DFT results

1. monoclinic Sc3AlN4(0 1 0) surface (space group C2/m), thickness t = 7.7 Å: HSE03 ionization energy 3.84 eV
2. InSe, Ga_{In} in a sheet, 1/16 substitution: DFT (r2SCAN) electron affinity 3.62 eV
3. trigonal Cd2SeTe(11-20) surface (space group P3m1), thickness t = 4.4 Å: HSE06+D3(BJ) theoretical band gap 3.09 eV
4. monoclinic Zr2TiNiSi4 (space group Pm), Ga_{Si} (10-fold site), 25% Ga doping: DFT (PBE) density of states within about 0.4 eV of the Fermi level 0.545 states/eV per atom
5. orthorhombic SnSi3O8 (space group Immm), V_{Si}^0 (site 1 of 2), 36-atom host supercell, chemical potentials taken from the elemental phases: MACE-MPA-0 (machine-learned potential) defect formation energy 12.96 eV
6. cubic CaRbF3: PBE+D3 bulk modulus 53 GPa; vs observed: bulk modulus = 50 GPa (295 K, high-pressure neutron powder diffraction)
7. rhombohedral Al2SeS (space group R3m): HSE06@PBE theoretical band gap 2.01 eV
8. monoclinic Sc5InN6 (space group C2/m): optB88-vdW hole mass (harmonic mean over directions) 0.382 m_e